Simulation summary

TlBO3 in R-3c, temperature: 300 | r²SCAN | lattice thermal conductivity along the most conductive direction at 300 K (BTE, r2SCAN): 6.72 W m⁻¹ K⁻¹ | minimum over directions of the lattice thermal conductivity κ_l at 300 K from r2SCAN Boltzmann transport: 6.38 W m⁻¹ K⁻¹ | κ_L,max/κ_L,min at 300 K (r2SCAN, BTE): 1.05 | Tr(κ_L)/3 of the isotopically pure material at 300 K (BTE, r2SCAN functional): 6.54 W m⁻¹ K⁻¹ | mean phonon Γ/ω (r2SCAN, 300 K): 2.0 % | thermal-conductivity-weighted median phonon mean free path at 300 K from r2SCAN BTE calculations: 27.1 nm
Sr3Al2As4 in C2/c, temperature: 300, grain: 50 | r2SCAN+rVV10 | lattice thermal conductivity along the most conductive direction at 300 K (BTE, r2SCAN): 2.20 W m⁻¹ K⁻¹ | Tr(κ_L)/3 of the isotopically pure material at 300 K (BTE, r2SCAN functional): 1.99 W m⁻¹ K⁻¹ | fractional four-phonon contribution to the inverse lifetime of heat-carrying phonons at 300 K from Boltzmann transport theory at the r2SCAN level: 9 % | thermal-conductivity-weighted median phonon mean free path at 300 K from r2SCAN BTE calculations: 34.8 nm | lattice thermal conductivity relative to bulk for a grain size of 50 nm at 300 K (dispersion-corrected r2SCAN): 61 %
spinel MgRh2O4 in Fd-3m, temperature: 300 | r²SCAN | lattice thermal conductivity along the most conductive direction at 300 K (BTE, r2SCAN): 55.94 W m⁻¹ K⁻¹ | minimum over directions of the lattice thermal conductivity κ_l at 300 K from r2SCAN Boltzmann transport: 55.94 W m⁻¹ K⁻¹ | κ_L,max/κ_L,min at 300 K (r2SCAN, BTE): 1.00 | Tr(κ_L)/3 of the isotopically pure material at 300 K (BTE, r2SCAN functional): 56.23 W m⁻¹ K⁻¹ | average phonon broadening relative to mode frequency at 300 K from the BTE with the r2SCAN functional: 0.5 % | relative coherence contribution to the lattice thermal conductivity at 300 K (BTE, r2SCAN): 1 %
Th2N2Se in P-3m1, temperature: 300 | r²SCAN | lattice thermal conductivity along the most conductive direction at 300 K (BTE, r2SCAN): 19.05 W m⁻¹ K⁻¹ | minimum over directions of the lattice thermal conductivity κ_l at 300 K from r2SCAN Boltzmann transport: 7.95 W m⁻¹ K⁻¹ | κ_L,max/κ_L,min at 300 K (r2SCAN, BTE): 2.40 | Tr(κ_L)/3 of the isotopically pure material at 300 K (BTE, r2SCAN functional): 15.66 W m⁻¹ K⁻¹ | average phonon broadening relative to mode frequency at 300 K from the BTE with the r2SCAN functional: 0.7 % | relative coherence contribution to the lattice thermal conductivity at 300 K (BTE, r2SCAN): 0.0 %
Sm3(BO3)S3 in P-1 | r²SCAN | lattice thermal conductivity along the most conductive direction at 300 K (BTE, r2SCAN): 3.76 W m⁻¹ K⁻¹ | thermal-conductivity-weighted median phonon mean free path at 300 K from r2SCAN BTE calculations: 45.0 nm | Tr(κ_L)/3 of the isotopically pure material at 300 K (BTE, r2SCAN functional): 3.26 W m⁻¹ K⁻¹ | fractional four-phonon contribution to the inverse lifetime of heat-carrying phonons at 300 K from Boltzmann transport theory at the r2SCAN level: 8 %
double perovskite Ba2ScNbO6 in Fm-3m | r²SCAN | lattice thermal conductivity along the most conductive direction at 300 K (BTE, r2SCAN): 6.96 W m⁻¹ K⁻¹ | thermal-conductivity-weighted median phonon mean free path at 300 K from r2SCAN BTE calculations: 14.3 nm | Tr(κ_L)/3 of the isotopically pure material at 300 K (BTE, r2SCAN functional): 6.97 W m⁻¹ K⁻¹ | fractional four-phonon contribution to the inverse lifetime of heat-carrying phonons at 300 K from Boltzmann transport theory at the r2SCAN level: 8 %
La2ZnO2Te2 in P-4m2, temperature: 300, grain: 20 | r²SCAN | lattice thermal conductivity along the most conductive direction at 300 K (BTE, r2SCAN): 6.15 W m⁻¹ K⁻¹ | Tr(κ_L)/3 of the isotopically pure material at 300 K (BTE, r2SCAN functional): 5.05 W m⁻¹ K⁻¹ | fractional four-phonon contribution to the inverse lifetime of heat-carrying phonons at 300 K from Boltzmann transport theory at the r2SCAN level: 6 % | thermal-conductivity-weighted median phonon mean free path at 300 K from r2SCAN BTE calculations: 27.7 nm
La2ThO4Te in P4/nmm, temperature: 300 | r²SCAN | lattice thermal conductivity along the most conductive direction at 300 K (BTE, r2SCAN): 8.19 W m⁻¹ K⁻¹ | κ_lat along the lowest-conductivity axis (T = 300 K, r²SCAN): 1.91 W m⁻¹ K⁻¹ | r2SCAN anisotropy ratio (max/min) of the lattice thermal conductivity κ_L at 300 K: 4.3 | Tr(κ_L)/3 of the isotopically pure material at 300 K (BTE, r2SCAN functional): 6.17 W m⁻¹ K⁻¹ | mean phonon Γ/ω (r2SCAN, 300 K): 1.9 % | fractional four-phonon contribution to the inverse lifetime of heat-carrying phonons at 300 K from Boltzmann transport theory at the r2SCAN level: 7 %
CdSnF6 in R-3 | r²SCAN | lattice thermal conductivity along the most conductive direction at 300 K (BTE, r2SCAN): 2.98 W m⁻¹ K⁻¹ | thermal-conductivity-weighted median phonon mean free path at 300 K from r2SCAN BTE calculations: 11.1 nm | Tr(κ_L)/3 of the isotopically pure material at 300 K (BTE, r2SCAN functional): 2.45 W m⁻¹ K⁻¹ | fractional four-phonon contribution to the inverse lifetime of heat-carrying phonons at 300 K from Boltzmann transport theory at the r2SCAN level: 25 %
Cs3NaGe4 in Cmcm, temperature: 300 | r²SCAN | lattice thermal conductivity along the most conductive direction at 300 K (BTE, r2SCAN): 0.40 W m⁻¹ K⁻¹ | minimum over directions of the lattice thermal conductivity κ_l at 300 K from r2SCAN Boltzmann transport: 0.29 W m⁻¹ K⁻¹ | κ_L,max/κ_L,min at 300 K (r2SCAN, BTE): 1.39 | Tr(κ_L)/3 of the isotopically pure material at 300 K (BTE, r2SCAN functional): 0.33 W m⁻¹ K⁻¹ | mean phonon Γ/ω (r2SCAN, 300 K): 6.1 % | relative coherence contribution to the lattice thermal conductivity at 300 K (r2SCAN): 32 %
CaLa2SnO6 in P21/c, temperature: 300 | r²SCAN | lattice thermal conductivity along the most conductive direction at 300 K (BTE, r2SCAN): 3.35 W m⁻¹ K⁻¹ | Tr(κ_L)/3 of the isotopically pure material at 300 K (BTE, r2SCAN functional): 3.08 W m⁻¹ K⁻¹ | fractional four-phonon contribution to the inverse lifetime of heat-carrying phonons at 300 K from Boltzmann transport theory at the r2SCAN level: 11 % | thermal-conductivity-weighted median phonon mean free path at 300 K from r2SCAN BTE calculations: 45.7 nm
RbInBr2F2 in P4/mmm, temperature: 300 | r²SCAN | lattice thermal conductivity along the most conductive direction at 300 K (BTE, r2SCAN): 1.68 W m⁻¹ K⁻¹ | minimum over directions of the lattice thermal conductivity κ_l at 300 K from r2SCAN Boltzmann transport: 1.07 W m⁻¹ K⁻¹ | κ_L,max/κ_L,min at 300 K (r2SCAN, BTE): 1.57 | Tr(κ_L)/3 of the isotopically pure material at 300 K (BTE, r2SCAN functional): 1.48 W m⁻¹ K⁻¹ | mean phonon Γ/ω (r2SCAN, 300 K): 5.7 % | relative coherence contribution to the lattice thermal conductivity at 300 K (r2SCAN): 14 %
aluminum tantalate in P2/c, temperature: 300 | r²SCAN | lattice thermal conductivity along the most conductive direction at 300 K (BTE, r2SCAN): 14.19 W m⁻¹ K⁻¹ | minimum over directions of the lattice thermal conductivity κ_l at 300 K from r2SCAN Boltzmann transport: 7.94 W m⁻¹ K⁻¹ | κ_L,max/κ_L,min at 300 K (r2SCAN, BTE): 1.79 | Tr(κ_L)/3 of the isotopically pure material at 300 K (BTE, r2SCAN functional): 11.50 W m⁻¹ K⁻¹ | average phonon broadening relative to mode frequency at 300 K from the BTE with the r2SCAN functional: 1.3 % | relative coherence contribution to the lattice thermal conductivity at 300 K (BTE, r2SCAN): 4 %
LaAcAl2O6 in P4/mmm, temperature: 300, grain: 20 | r²SCAN | lattice thermal conductivity along the most conductive direction at 300 K (BTE, r2SCAN): 12.36 W m⁻¹ K⁻¹ | Tr(κ_L)/3 of the isotopically pure material at 300 K (BTE, r2SCAN functional): 11.87 W m⁻¹ K⁻¹ | fractional four-phonon contribution to the inverse lifetime of heat-carrying phonons at 300 K from Boltzmann transport theory at the r2SCAN level: 7 % | thermal-conductivity-weighted median phonon mean free path at 300 K from r2SCAN BTE calculations: 5.9 nm
Sr2HoSbO6 in P21/c | r²SCAN | lattice thermal conductivity along the most conductive direction at 300 K (BTE, r2SCAN): 3.73 W m⁻¹ K⁻¹ | thermal-conductivity-weighted median phonon mean free path at 300 K from r2SCAN BTE calculations: 32.2 nm | Tr(κ_L)/3 of the isotopically pure material at 300 K (BTE, r2SCAN functional): 3.53 W m⁻¹ K⁻¹ | fractional four-phonon contribution to the inverse lifetime of heat-carrying phonons at 300 K from Boltzmann transport theory at the r2SCAN level: 9 %
Cs2PoO3 in P21/c, temperature: 300 | r²SCAN | lattice thermal conductivity along the most conductive direction at 300 K (BTE, r2SCAN): 0.77 W m⁻¹ K⁻¹ | Tr(κ_L)/3 of the isotopically pure material at 300 K (BTE, r2SCAN functional): 0.67 W m⁻¹ K⁻¹ | fractional four-phonon contribution to the inverse lifetime of heat-carrying phonons at 300 K from Boltzmann transport theory at the r2SCAN level: 16 % | thermal-conductivity-weighted median phonon mean free path at 300 K from r2SCAN BTE calculations: 8.2 nm | lattice thermal conductivity along the a axis at 300 K from the Boltzmann transport equation with r2SCAN: 0.57 W m⁻¹ K⁻¹ | r2SCAN lattice thermal conductivity κ_L in the b direction at 300 K from the phonon Boltzmann equation: 0.72 W m⁻¹ K⁻¹
zinc titanium nitride in P-4m2, temperature: 300 | r²SCAN | lattice thermal conductivity along the most conductive direction at 300 K (BTE, r2SCAN): 44.32 W m⁻¹ K⁻¹ | minimum over directions of the lattice thermal conductivity κ_l at 300 K from r2SCAN Boltzmann transport: 29.38 W m⁻¹ K⁻¹ | κ_L,max/κ_L,min at 300 K (r2SCAN, BTE): 1.51 | Tr(κ_L)/3 of the isotopically pure material at 300 K (BTE, r2SCAN functional): 41.69 W m⁻¹ K⁻¹ | average phonon broadening relative to mode frequency at 300 K from the BTE with the r2SCAN functional: 1.0 % | thermal-conductivity-weighted median phonon mean free path at 300 K from r2SCAN BTE calculations: 151.9 nm
marcasite-type osmium diantimonide, temperature: 300, grain: 50 | r²SCAN | lattice thermal conductivity along the most conductive direction at 300 K (BTE, r2SCAN): 26.88 W m⁻¹ K⁻¹ | minimum over directions of the lattice thermal conductivity κ_l at 300 K from r2SCAN Boltzmann transport: 24.55 W m⁻¹ K⁻¹ | κ_L,max/κ_L,min at 300 K (r2SCAN, BTE): 1.09 | Tr(κ_L)/3 of the isotopically pure material at 300 K (BTE, r2SCAN functional): 26.38 W m⁻¹ K⁻¹ | average phonon broadening relative to mode frequency at 300 K from the BTE with the r2SCAN functional: 0.3 % | relative coherence contribution to the lattice thermal conductivity at 300 K (BTE, r2SCAN): 0.0 %
NaReN2 in P63/mmc, temperature: 300 | r²SCAN | lattice thermal conductivity along the most conductive direction at 300 K (BTE, r2SCAN): 101.64 W m⁻¹ K⁻¹ | κ_lat along the lowest-conductivity axis (T = 300 K, r²SCAN): 9.39 W m⁻¹ K⁻¹ | r2SCAN anisotropy ratio (max/min) of the lattice thermal conductivity κ_L at 300 K: 10.8 | Tr(κ_L)/3 of the isotopically pure material at 300 K (BTE, r2SCAN functional): 72.25 W m⁻¹ K⁻¹ | mean phonon Γ/ω (r2SCAN, 300 K): 0.5 % | fractional four-phonon contribution to the inverse lifetime of heat-carrying phonons at 300 K from Boltzmann transport theory at the r2SCAN level: 10 %
zircon-type yttrium orthovanadate, temperature: 300 | r²SCAN | lattice thermal conductivity along the most conductive direction at 300 K (BTE, r2SCAN): 11.45 W m⁻¹ K⁻¹ | Tr(κ_L)/3 of the isotopically pure material at 300 K (BTE, r2SCAN functional): 9.21 W m⁻¹ K⁻¹ | fractional four-phonon contribution to the inverse lifetime of heat-carrying phonons at 300 K from Boltzmann transport theory at the r2SCAN level: 8 % | thermal-conductivity-weighted median phonon mean free path at 300 K from r2SCAN BTE calculations: 23.5 nm | lattice thermal conductivity along the a axis at 300 K from the Boltzmann transport equation with r2SCAN: 8.08 W m⁻¹ K⁻¹ | r2SCAN lattice thermal conductivity κ_L in the b direction at 300 K from the phonon Boltzmann equation: 8.08 W m⁻¹ K⁻¹; vs experiment: thermal conductivity = 8.9 W/(m K) (in the basal plane, 295 K, quasi-one-dimensional flash method)
KAgMgTe2 in P3m1, temperature: 300 | r2SCAN+rVV10 | lattice thermal conductivity along the most conductive direction at 300 K (BTE, r2SCAN): 1.26 W m⁻¹ K⁻¹ | minimum over directions of the lattice thermal conductivity κ_l at 300 K from r2SCAN Boltzmann transport: 0.63 W m⁻¹ K⁻¹ | κ_L,max/κ_L,min at 300 K (r2SCAN, BTE): 1.99 | Tr(κ_L)/3 of the isotopically pure material at 300 K (BTE, r2SCAN functional): 1.06 W m⁻¹ K⁻¹ | relative coherence contribution to the lattice thermal conductivity at 300 K (BTE, r2SCAN): 9 % | fractional four-phonon contribution to the inverse lifetime of heat-carrying phonons at 300 K from Boltzmann transport theory at the r2SCAN level: 27 %
Li3WO3N in Pmn21 | r²SCAN | lattice thermal conductivity along the most conductive direction at 300 K (BTE, r2SCAN): 16.26 W m⁻¹ K⁻¹ | thermal-conductivity-weighted median phonon mean free path at 300 K from r2SCAN BTE calculations: 58.8 nm | Tr(κ_L)/3 of the isotopically pure material at 300 K (BTE, r2SCAN functional): 12.93 W m⁻¹ K⁻¹ | fractional four-phonon contribution to the inverse lifetime of heat-carrying phonons at 300 K from Boltzmann transport theory at the r2SCAN level: 6 %
copper zinc silicon sulfide in Pmn21, temperature: 300 | r²SCAN | lattice thermal conductivity along the most conductive direction at 300 K (BTE, r2SCAN): 8.69 W m⁻¹ K⁻¹ | Tr(κ_L)/3 of the isotopically pure material at 300 K (BTE, r2SCAN functional): 7.81 W m⁻¹ K⁻¹ | fractional four-phonon contribution to the inverse lifetime of heat-carrying phonons at 300 K from Boltzmann transport theory at the r2SCAN level: 13 % | thermal-conductivity-weighted median phonon mean free path at 300 K from r2SCAN BTE calculations: 194.2 nm
BaB2S4 in P4/nbm, temperature: 300 | r2SCAN+rVV10 | lattice thermal conductivity along the most conductive direction at 300 K (BTE, r2SCAN): 19.69 W m⁻¹ K⁻¹ | lattice thermal conductivity along the least conductive direction at 300 K (dispersion-corrected r2SCAN): 3.18 W m⁻¹ K⁻¹ | maximum-to-minimum directional phonon thermal conductivity ratio at 300 K from vdW-corrected r²SCAN: 6.2 | Tr(κ_L)/3 of the isotopically pure material at 300 K (BTE, r2SCAN functional): 9.12 W m⁻¹ K⁻¹ | r2SCAN+vdW average phonon linewidth-to-frequency ratio at 300 K: 1.5 % | relative coherence contribution to the lattice thermal conductivity at 300 K (BTE, r2SCAN): 2 %
scheelite-type lead tungstate in I41/a, temperature: 300 | r²SCAN | lattice thermal conductivity along the most conductive direction at 300 K (BTE, r2SCAN): 1.49 W m⁻¹ K⁻¹ | Tr(κ_L)/3 of the isotopically pure material at 300 K (BTE, r2SCAN functional): 1.44 W m⁻¹ K⁻¹ | mean phonon Γ/ω (r2SCAN, 300 K): 4.1 % | relative coherence contribution to the lattice thermal conductivity at 300 K (r2SCAN): 22 % | fractional four-phonon contribution to the inverse lifetime of heat-carrying phonons at 300 K from Boltzmann transport theory at the r2SCAN level: 17 % | thermal-conductivity-weighted median phonon mean free path at 300 K from r2SCAN BTE calculations: 3.9 nm
praseodymium metaborate in C2/c, temperature: 300 | r²SCAN | lattice thermal conductivity along the most conductive direction at 300 K (BTE, r2SCAN): 10.06 W m⁻¹ K⁻¹ | Tr(κ_L)/3 of the isotopically pure material at 300 K (BTE, r2SCAN functional): 5.86 W m⁻¹ K⁻¹ | fractional four-phonon contribution to the inverse lifetime of heat-carrying phonons at 300 K from Boltzmann transport theory at the r2SCAN level: 12 % | thermal-conductivity-weighted median phonon mean free path at 300 K from r2SCAN BTE calculations: 14.4 nm
CsNaZrF6 in F-43m, temperature: 300 | r²SCAN | lattice thermal conductivity along the most conductive direction at 300 K (BTE, r2SCAN): 0.99 W m⁻¹ K⁻¹ | minimum over directions of the lattice thermal conductivity κ_l at 300 K from r2SCAN Boltzmann transport: 0.99 W m⁻¹ K⁻¹ | κ_L,max/κ_L,min at 300 K (r2SCAN, BTE): 1.00 | Tr(κ_L)/3 of the isotopically pure material at 300 K (BTE, r2SCAN functional): 0.99 W m⁻¹ K⁻¹ | average phonon broadening relative to mode frequency at 300 K from the BTE with the r2SCAN functional: 6.0 % | relative coherence contribution to the lattice thermal conductivity at 300 K (BTE, r2SCAN): 18 %
RaGa2S4 in Cccm, temperature: 300 | r²SCAN | lattice thermal conductivity along the most conductive direction at 300 K (BTE, r2SCAN): 7.72 W m⁻¹ K⁻¹ | κ_lat along the lowest-conductivity axis (T = 300 K, r²SCAN): 2.24 W m⁻¹ K⁻¹ | r2SCAN anisotropy ratio (max/min) of the lattice thermal conductivity κ_L at 300 K: 3.4 | Tr(κ_L)/3 of the isotopically pure material at 300 K (BTE, r2SCAN functional): 4.17 W m⁻¹ K⁻¹ | mean phonon Γ/ω (r2SCAN, 300 K): 2.3 % | relative coherence contribution to the lattice thermal conductivity at 300 K (BTE, r2SCAN): 3 %
CaSn(BO3)2 in R-3, temperature: 300 | r²SCAN | lattice thermal conductivity along the most conductive direction at 300 K (BTE, r2SCAN): 13.07 W m⁻¹ K⁻¹ | Tr(κ_L)/3 of the isotopically pure material at 300 K (BTE, r2SCAN functional): 11.50 W m⁻¹ K⁻¹ | fractional four-phonon contribution to the inverse lifetime of heat-carrying phonons at 300 K from Boltzmann transport theory at the r2SCAN level: 4 % | thermal-conductivity-weighted median phonon mean free path at 300 K from r2SCAN BTE calculations: 53.0 nm
K3NaMgCl6 in R-3c, temperature: 300 | r²SCAN | lattice thermal conductivity along the most conductive direction at 300 K (BTE, r2SCAN): 0.88 W m⁻¹ K⁻¹ | Tr(κ_L)/3 of the isotopically pure material at 300 K (BTE, r2SCAN functional): 0.76 W m⁻¹ K⁻¹ | fractional four-phonon contribution to the inverse lifetime of heat-carrying phonons at 300 K from Boltzmann transport theory at the r2SCAN level: 13 % | thermal-conductivity-weighted median phonon mean free path at 300 K from r2SCAN BTE calculations: 9.5 nm
Be3WN4 in P63mc | r²SCAN | lattice thermal conductivity along the most conductive direction at 300 K (BTE, r2SCAN): 26.78 W m⁻¹ K⁻¹ | thermal-conductivity-weighted median phonon mean free path at 300 K from r2SCAN BTE calculations: 80.3 nm | Tr(κ_L)/3 of the isotopically pure material at 300 K (BTE, r2SCAN functional): 24.11 W m⁻¹ K⁻¹ | fractional four-phonon contribution to the inverse lifetime of heat-carrying phonons at 300 K from Boltzmann transport theory at the r2SCAN level: 4 %
NaCaAs in F-43m, temperature: 300 | r²SCAN | lattice thermal conductivity along the most conductive direction at 300 K (BTE, r2SCAN): 7.45 W m⁻¹ K⁻¹ | Tr(κ_L)/3 of the isotopically pure material at 300 K (BTE, r2SCAN functional): 7.51 W m⁻¹ K⁻¹ | fractional four-phonon contribution to the inverse lifetime of heat-carrying phonons at 300 K from Boltzmann transport theory at the r2SCAN level: 12 % | thermal-conductivity-weighted median phonon mean free path at 300 K from r2SCAN BTE calculations: 16.8 nm